DFT results

As measured, unstrained InSb (F-43m) has a volume of 33.85 Å³/atom (diffraction). zinc-blende InSb (space group F-43m) (-2% biaxial strain in the (111) plane) was studied in PBE, where its volume equals 35.5 Å³/atom.